## F2 H1 Li1(10-10) surface (No. 166), 4.3 Å film
vdW-DF2 results
E_surf: 0.68 J m-2

## B2 Ti1 W1(010) surface (No. 26), 13.4 Å film
r2SCAN+SOC results
calculated band gap Eg: 0.00 eV

## InAlN2 (Pna21)
HSE06 results
volume: 12.7 Å³/atom

## Si6 Ta1 Ti2 (No. 21), Ta(Ti)^× center, 36-atom cell
HSE06 results
density of states N(E) averaged over approximately EF ± 0.4 eV: 0.220 states/eV per atom

## As2 La2 Pt1 (No. 194), Bi(As) center (6-fold site), 1 in 12
PBEsol results
energy of substitution: 1.05 eV

## BiSeBr, neutral Bi vacancy in a sheet, 36-atom cell
HSE12s results
remark: doubtful
VBM depth below vacuum: 7.20 eV

## Cu1 Ni1 P1 (No. 216), Zn(Ni) center, 1 in 8
PET-OMat-S (machine-learned potential) results
energy of substitution: 0.59 eV

## At1 Tl1 (No. 225), V(At)^× center, 32-atom cell
r2SCAN results
average displacement of first-nearest-neighbor atoms away from the defect site: 0.058 Å
largest displacement of a host atom: 0.058 Å

## Co2 Si1 (No. 194)
r2SCAN results
volume: 10.3 Å³/atom
experimental value: Co2 Si1 (Pnma): volume = 10.89 Å³/atom (diffraction)

## C5 Ta2 W1 Zr2 (No. 12), H(i)^× center, 30-atom cell
r2SCAN results
density of states N(E) averaged over approximately EF ± 0.4 eV: 0.250 states/eV per atom

## H5 Pt1 Rb3 (No. 127), Au(Pt) center, 1 in 4
r2SCAN results
cell spin magnetic moment: 1 μB
largest local spin magnetic moment μ_spin: 0.030 μB

## Al3 As8 B4 In1 (No. 8), P(As) center (site 7 of 8), 1 in 24
r2SCAN+SOC results
density of states N(E) averaged over approximately EF ± 0.4 eV: 0.064 states/eV per atom

## ScPdAg (Cmcm)
PBEsol results
remark: without LO-TO splitting
highest Γ-point phonon frequency: 247 cm⁻¹

## Pb8 Te1(001) surface (No. 139), 7.5 Å film
HSEsol results
calculated band gap Eg: 0.00 eV

## 6H-ZnS (No. 186), As(Zn) center (site 2 of 3), 1 in 24
MS-PBEl results
cell spin magnetic moment: 1 μB
largest local spin magnetic moment μ_spin: 0.331 μB

## Al5 W1 (No. 182), Si(W) center, 1 in 8
HSE06 results
density of states N(E) averaged over approximately EF ± 0.4 eV: 0.253 states/eV per atom